{"compound": "RhZr", "space_group": "Pm3̄m", "method": "MACE-MPA-0 (machine-learned potential)", "volume [Å³/atom]": 18.0, "measured": "volume 17.24 Å³/atom (diffraction)"}
{"compound": "Rb₂MoHgF₆", "space_group": "Fm3̄m", "method": "DFT-PBEsol", "volume [Å³/atom]": 22.1}